Computed values

crystal & symmetry & functional & result & lab value \\
\hline
P4S10 & P-1 & HSE06 & theoretical lowest direct bandgap 3.38 eV & - \\
Cd3CsLiO4 & Cm & HSE06 & theoretical lowest direct bandgap 2.28 eV; theoretical energy gap including spin-orbit interaction 2.28 eV & - \\
GeSc2Te4 & C2/m & HSE06 & theoretical lowest direct bandgap 1.27 eV & - \\
palmierite-type O8P2Sr3 & - & HSE06 & theoretical lowest direct bandgap 7.57 eV; crystal density 4.49 g/cm³ & density 4.53 g/cm³ (trigonal) \\
Fe2P2O7 & P21/c & HSE06 & theoretical lowest direct bandgap 4.20 eV; crystal density 3.81 g/cm³; E_hull (compound itself excluded from the hull) -12 meV atom⁻¹ & - \\
NaPSr & F-43m & HSE06 & theoretical lowest direct bandgap 2.50 eV & - \\
Cd4SSeTe2 & I-4 & HSE06 & theoretical lowest direct bandgap 1.50 eV & - \\
Cs2Ba(SeO3)2 & R-3m & HSE06 & theoretical lowest direct bandgap 5.59 eV & - \\
alpha-MnO2 & - & HSE06 & theoretical lowest direct bandgap 3.15 eV; crystal density 4.34 g/cm³; E_hull (compound itself excluded from the hull) -40 meV atom⁻¹ & density 4.21 g/cm³ (α); MnO2 (P42/mnm): band gap 0.26 eV (powder) \\
Cr3H6KO14S2 & R-3m & r2SCAN+U & theoretical lowest direct bandgap 2.84 eV & - \\
CuFeO6Pb2Sr2 & Pnc2 & HSE06 & theoretical lowest direct bandgap 2.77 eV; crystal density 7.15 g/cm³; E_hull (compound itself excluded from the hull) 7 meV atom⁻¹ & - \\
CoO6RuSr2 & C2/m & r²SCAN & theoretical lowest direct bandgap 0.52 eV & - \\